Computed values

NiAs-type NiS
functional: HSE06
m_spin(Ni): 1.47 Bohr magnetons
lab value: ordered moment 1.5 μB (for Ni, just below the first-order magnetic transition)

gamma-Ni2SiO4
functional: AM05
m_spin(Ni): 1.52 Bohr magnetons
lab value: Ni2SiO4 (Pnma): ordered moment 2.03 μB (for Ni, 2 K, neutron powder diffraction)